First-principles data

K2HgSeTe(010) surface [P21/m], 9.1 Å slab; HSE06; calculated smallest direct gap: 2.693 eV
Cu2CrS4 [I-42m], sheet, 2 layers; rVV10; calculated smallest direct gap: 0.678 eV
cesium hexachloroselenate(IV) (Cs2SeCl6) [Fm-3m], (110) slab, 14.5 Å slab; HSE12s; calculated smallest direct gap: 3.590 eV
francium thallium chloride FrTlCl3, (110)-oriented film, thickness ≈ 8 Å, I substituted for the outermost Cl; HSEsol; calculated smallest direct gap: 1.216 eV
Ca2BN2Cl(001) surface [Pnma], 13.4 Å slab; TASK; calculated smallest direct gap: 1.446 eV; vs lab value: bulk Ca2BN2Cl (Pnma): band gap 3.99 eV (powder, diffuse reflectance)
Sn3GeSi2(010) surface [Cm], H-capped slab of thickness 8.5 Å; HSE06; calculated smallest direct gap: 1.578 eV
strontium nitride fluoride (Sr2NF), (001)-oriented film, ~13 Å thick; WC; calculated smallest direct gap: 1.152 eV
AsS2 [C2]; optB88-vdW; calculated smallest direct gap: 2.074 eV